First-principles data

According to LDA, ZrPt2Se6 (space group C2/m) has a direction-averaged hole mass m_h (harmonic mean) of 0.474 m_e. At the LDA level, CsSScSe (space group #160) shows an elastic constant C13 of 32.66 GPa, an elastic constant C33 of 115.6 GPa, an elastic constant C44 of 34.53 GPa, a VRH Poisson's ratio of 0.252, a polycrystalline longitudinal sound velocity of 4.520 km s⁻¹ and a shear sound speed (polycrystalline) of 2.601 km s⁻¹. According to TPSS, Al2PSb (space group #122) has a mean atomic volume of 26.2 Å³ per atom. According to HSE06, GeS2 (germanium disulfide) (space group #122) (+2% biaxial strain in the (100) plane) has an electron effective mass m* of 0.51 m_e. At the mTASK level, C26H26S2 (space group #2) (at 2 GPa) (remark: doubtful) shows an electron effective mass m* of 3.28 m_e. According to r²SCAN+D3(BJ), GeAsSe (space group Pnna) (+2.25% biaxial strain in the (001) plane, other dimensions held) (remark: doubtful) has a direction-averaged hole mass m_h (harmonic mean) of 0.703 m_e. At the r2SCAN level, AlBiS (space group #36) shows a density of 5.374 g/cm3, an avg. NN distance r_NN of 2.436 Å, an a-axis lattice constant of 3.470 Å, a lattice constant b of 15.44 Å, a c-axis length of 6.182 Å and an average distance from the S site to its 3 nearest neighbors of 2.305 Å. At the PBEsol level, Hf2ZrSiSe8 (space group P-42m) shows an E_form of -0.92 eV/atom. According to MS1, Ge3Ru4Si3 (space group #21) (remark: doubtful: it includes the strain energy of another functional's geometry) has an E_form of -0.43 eV/atom. According to PBEsol+DMFT, V3CoNi3Si5 (space group R3m) has a largest screened d-shell local moment in the paramagnetic phase of 0.674 μ_B, a max. instantaneous d moment of 2.029 μ_B and a mass enhancement factor of 1.538. At the MACE-MPA-0 (machine-learned potential) level, CrMoN4Ru2 (space group #156) shows a wavenumber of the lowest-lying optical phonon at the Brillouin zone centre (negative if imaginary) of -54.34 cm-1. According to r2SCAN, Fe5Ge (space group #65) has a mean atomic volume of 12.1 Å³ per atom. At the rev-vdW-DF2 level, BaSn2 (space group #191) shows a calculated energy band gap of 0.00 eV. According to optPBE-vdW, Cd2Hg5S4Se3 (space group #160) (remark: doubtful: it includes the strain energy of another functional's geometry) has an E_form of -0.27 eV/atom. According to HSEsol+SOC, Nb2Ta2W3 (space group #166) has an average DOS within approximately ±0.2 eV of the Fermi level of 0.742 states/eV per atom. According to HSE06, LuScO3 (lutetium scandate) (space group #161) has a mean atomic volume of 12.6 Å³ per atom. According to r2SCAN, LaMgPO (space group R-3m) has an E_form of -2.29 eV/atom. According to B3LYP, AlGaIn2P3Sb (space group #6) has a calculated min. direct gap of 1.511 eV. According to PBEsol, BrC2CsN2Pd (space group #139) (at 8 GPa) has a mean atomic volume of 19.9 Å³ per atom. At the r2SCAN level, Ti5TaCo6 (space group Cmmm) shows an average DOS within approximately ±0.4 eV of the Fermi level of 0.685 states/eV per atom, a spin polarization near the Fermi level of 68.31 % and a largest atomic spin magnetic moment of 1.419 μ_B. At the r2SCAN level, KLiCrO4 (space group I-4) shows a mean atomic volume of 17.5 Å³ per atom. When KLiCrO4 (Pna21) is measured, the volume is 15.01 Å³/atom (diffraction). According to TASK, Cu4MnS7Si2 (space group #5) has a largest atomic spin magnetic moment of 4.481 μ_B. At the LDA level, O8VW3 (space group #44) shows an average DOS within approximately ±0.4 eV of the Fermi level of 0.337 states/eV per atom. According to r2SCAN, AsGePSnZn (space group #1) (-2% biaxial strain in the (001) plane) has a first-shell Sn bond distance (max.) of 2.662 Å and a strain along the (001) plane normal of 1.068 %.